DFT results

Within PET-OMat-S (machine-learned potential), SrY4Te5 (space group R-3m) is found to have a bulk modulus B_0 of 52 GPa.
Within MACE-MPA-0 (machine-learned potential), ZnAuSb (space group P6_3mc) is found to have a bulk modulus B_0 of 60 GPa.
TiCoCuAl (space group F-43m) was studied in r²SCAN, where its bulk modulus B_0 equals 174 GPa.
Within SOGGA, wurtzite HgS is found to have a bulk modulus B_0 of 62 GPa. Measurements on HgS (cinnabar, P3121) find a bulk modulus of 19.4 GPa (powder, compressibility data).
TaZnTl2 (space group P4/mmm) was studied in MACE-MPA-0 (machine-learned potential), where its bulk modulus B_0 equals 100 GPa.
Within PET-MAD-S 1.6 (machine-learned potential), Pt10InPb (space group Pmmm) is found to have a bulk modulus B_0 of 184 GPa.
Ti2Ru2CoCuAl2 (space group P-4m2) was studied in GGA-PBEsol, where its bulk modulus B_0 equals 200 GPa.
CrPd2Ag (space group P4/mmm) was studied in r²SCAN, where its bulk modulus B_0 equals 140 GPa.
Within SevenNet-0 (machine-learned potential), Sc3Cu4 (space group I4/mmm) is found to have a bulk modulus B_0 of 99 GPa.
Within LDA, CsRbPdC2 (space group P3m1) is found to have a bulk modulus B_0 of 39 GPa.
Li2BeSn (space group F-43m) was studied in SevenNet-0 (machine-learned potential), where its bulk modulus B_0 equals 66 GPa.
Ba2TaGeO6 (space group P4/mmm) was studied in r²SCAN, where its bulk modulus B_0 equals 128 GPa.
FeNi2Te4 (space group C2/m) was studied in PET-OMat-S (machine-learned potential), where its bulk modulus B_0 equals 62 GPa.
Within GGA-PBEsol, ZnCdSe2 (space group R3m) is found to have a bulk modulus B_0 of 57 GPa.
Sc3CP (space group Cmcm) was studied in GGA-PBEsol, where its bulk modulus B_0 equals 116 GPa.
MgGeS2 (space group P4/mmm) was studied in GGA-PBEsol, where its bulk modulus B_0 equals 75 GPa.